We ran DFT (PBEsol) on Lu2OS2 (P21/c) (at 7.5 GPa) (remark: doubtful) and found that its mean electron mass is 1.30 electron masses.
When RbPbGeO3F (P-6m2) is calculated with DFT (PBEsol), the hole mass (harmonic mean over directions) is 0.728 m_e.
Experimentally, CdGa2O4 (Fd-3m) has a band gap of 3.5 eV (powder, diffuse reflectance). When CdGa2O4 (P-42m) is calculated with hybrid DFT (HSE06), the calculated smallest direct gap is 3.101 eV, the shear modulus (Hill average) is 34.67 GPa, the Young's modulus (Hill average) is 93.34 GPa, the elastic constant C11 is 121.9 GPa, the elastic constant C12 is 101.5 GPa and the elastic constant C13 is 75.20 GPa.
We ran BLYP+D3(BJ) on C5H5ClIN (P2_1/m) and found that its calculated smallest direct gap is 1.871 eV.